Computed values

According to r²SCAN, Ga5InSbAs5 [P3m1] (under biaxial strain of +1% in the (0001) plane) has a cell length a of 4.157 angstrom, a c lattice constant of 20.11 angstrom, a ρ of 5.294 g/cm³, a mean distance to the closest neighbouring atom of 2.477 angstrom, a min. In–1NN distance of 2.592 angstrom and a longest center-to-vertex distance in the In coordination polyhedron of 2.821 angstrom.
According to GGA-PBE, the cesium titanium bromide CsTiBr3 [P6_3/mmc] (+2% uniaxial deformation along [1-100]) has a volume of 33.6 Å³ per atom. Experiment gives unstrained CsTiBr3 (P63/mmc) a volume of 32.27 Å³/atom (diffraction).
At the SevenNet-0 (machine-learned potential) level, the titanium vanadium oxide Ti3VO8 [C2/m] (uniaxially strained by +3% along [010], zero transverse strain) shows a ΔE vs. the undeformed cell of 10.57 meV per atom and a tension-positive uniaxial stress of 10.21 GPa.
According to GGA-PBEsol, L21 Co2NiGe has a net spin moment of 0.55 μB per atom.
According to GGA-PBEsol, the magnesium zinc gallium oxide MgZnGa4O8 [F-43m] has an effective mass of electrons of 0.24 mₑ.
According to MACE-MPA-0 (machine-learned potential), RhMn intermetallic [Pm-3m] has a volume of 14.2 Å³ per atom. When RhMn (Pm-3m) is measured, the volume is 14.20 Å³/atom (diffraction).
According to r²SCAN+rVV10, 3R-TaS2 [R3m] (at 2 GPa) has an average DOS within approximately ±0.2 eV of the Fermi level of 0.730 states/eV per atom and an average Fermi velocity of 2.774 10⁵ m/s.
According to GGA-PBEsol, MgZnO2 [Cm] has a minimum Zn–neighbor distance d_min of 1.967 angstrom.
According to GGA-PBEsol, Hf3Zr2O10 [I4/mmm] (+3% biaxial strain in the (001) plane) (remark: doubtful: two programs disagree under PBEsol) has a ΔE vs. the undeformed cell of 35.59 meV per atom.
At the GGA-PBEsol level, BiGaO3 [P63/mmc] shows a ρ of 8.066 g/cm³, a mean distance to the closest neighbouring atom of 2.017 angstrom, a cell length a of 3.590 angstrom, a c lattice constant of 12.05 angstrom and an average distance from the Bi site to its 6 nearest neighbors of 2.360 angstrom.
At the GGA-PBEsol level, the hafnium zirconium titanium nitride HfZr3TiN5 [Cm] (+2.4% uniaxial deformation along [001]) shows a cell length a of 10.51 angstrom, a cell parameter along the b axis of 3.151 angstrom, a c lattice constant of 7.951 angstrom, a ρ of 8.326 g/cm³, a mean distance to the closest neighbouring atom of 2.211 angstrom and a min. N–1NN distance of 2.167 angstrom.
According to SevenNet-0 (machine-learned potential), the cerium ruthenium silicide CeRu2Si2 [I4/mmm] (under biaxial strain of -1.5% in the (001) plane) has a volume of 16.9 Å³ per atom. When unstrained CeRu2Si2 (I4/mmm) is measured, the volume is 17.15 Å³/atom (diffraction).
At the GGA-PBE level, GeSi4C5 [I-4m2] (ε_biax = +2.4% in the (001) plane, all other strains zero) shows an effective mass of electrons of 0.34 mₑ.
According to GLLB-SC, the lithium niobium oxide LiNbO2 [P6_3/mmc] (-1.2% uniaxial deformation along [0001]) has an effective mass of electrons of 1.56 mₑ.
At the PET-OMat-S (machine-learned potential) level, Ni2AgCu3 [Pm] (remark: without LO-TO splitting) shows a top zone-centre optical mode of 267 cm^-1.
At the rev-vdW-DF2 level, Mo3WS3Te5 [Pm] shows a volume of 23.0 Å³ per atom.
At the PET-OMat-S (machine-learned potential) level, TlScTe2 [P4/mmm] (remark: without LO-TO splitting) shows a top zone-centre optical mode of 99 cm^-1.
According to MACE-MPA-0 (machine-learned potential), a 2D form of GeSSe has a lowest optical phonon frequency at Γ (imaginary shown as negative) of 123.1 cm^-1.
At the LDA (VWN) level, CdI2-type PtSe2 (uniaxially strained by -3% along [1-100], zero transverse strain) shows an average DOS within approximately ±0.2 eV of the Fermi level of 0.262 states/eV per atom.
At the CHGNet 0.3.0+D3(BJ) (machine-learned potential) level, CdI2-type HfSe2 (under biaxial strain of +1.5% in the (0001) plane) (remark: without LO-TO splitting) shows a top zone-centre optical mode of 208 cm^-1.
According to GGA-PBEsol, In2Ag2SeTe3 [C2] (under biaxial strain of +2.4% in the (001) plane) has a cell length a of 14.30 angstrom, a cell parameter along the b axis of 6.492 angstrom, a c lattice constant of 6.136 angstrom, a ρ of 5.912 g/cm³, a mean distance to the closest neighbouring atom of 2.686 angstrom and a min. Te–1NN distance of 2.751 angstrom.
At the rev-vdW-DF2 level, LaYO3 [P3m1] shows a volume of 14.9 Å³ per atom.
According to GGA-PBEsol, AuBiF4 [Cmmm] (remark: without LO-TO splitting) has a top zone-centre optical mode of 408 cm^-1.
At the GGA-PBEsol level, the vanadium niobium oxide VNbO4 [I-4m2] (ε_biax = +1% in the (100) plane, all other strains zero) shows an average DOS within approximately ±0.2 eV of the Fermi level of 0.583 states/eV per atom, a spin polarization around the Fermi energy of 89.90 %, a largest local spin magnetic moment μ_spin of 1.670 μ_B, a ΔE vs. the undeformed cell of 2.341 meV per atom and a direction-averaged in-plane stress σip (positive for tension) of 3.632 GPa.